DFT-PBE run on hexagonal Mg2Ni, under 10 GPa finished: relative change in volume ΔV/V_0 = -11.20 %
r2SCAN+rVV10 run on MgCdHgTe3 [P3m1] finished: bulk modulus = 41 GPa
r2SCAN+D3(BJ) run on AlB7N8 [Fmm2], under 0.5 GPa (remark: doubtful) finished: effective mass of electrons = 0.92 m₀
PET-OMat-S+D3(BJ) (machine-learned potential) run on beta-GaS [P63/mmc], +1.6% (0001) biaxial strain finished: E(ε) − E(0) = 4.793 meV per atom, mean in-plane stress σ_∥ (positive = tensile) = 2.155 GPa
DFT (LDA) run on Mo3ReS4Te4 [Pm], +0.8% biaxial strain in the (001) plane finished: DOS within ~0.4 eV of E_F = 0.367 states/eV per atom
DFT (LDA) run on HfWO4 [Pmn21], +2.4% biaxial strain in the (001) plane finished: DOS within ~0.4 eV of E_F = 0.420 states/eV per atom
MACE-MPA-0 (machine-learned potential) run on TiNbO4 [Cmmm] finished: formation energy from the elements = -2.89 eV/atom
PET-OMAD-S (machine-learned potential) run on cubic LaH2 finished: atomic volume = 14.6 Å³/atom [measured: volume 15.09 Å³/atom (diffraction)]
DFT-PBEsol run on defect chalcopyrite ZnIn2Se4, +1% (001) biaxial strain finished: mean in-plane stress σ_∥ (positive = tensile) = 0.479 GPa
CHGNet 0.3.0 (machine-learned potential) run on α-ThSi2-type LaSi2 [I41/amd] finished: atomic volume = 21.6 Å³/atom
DFT-PBE run on thortveitite-type In2Ge2O7 [C2/m], at 12 GPa finished: atomic volume = 12.4 Å³/atom [measured: In2Ge2O7 (C2/m) at ambient pressure: volume 12.54 Å³/atom (diffraction)]
PET-OMAD-S (machine-learned potential) run on Ga3AlO6 [R3], +3% (0001) biaxial strain finished: E(ε) − E(0) = 23.14 meV per atom, mean in-plane stress σ_∥ (positive = tensile) = 12.73 GPa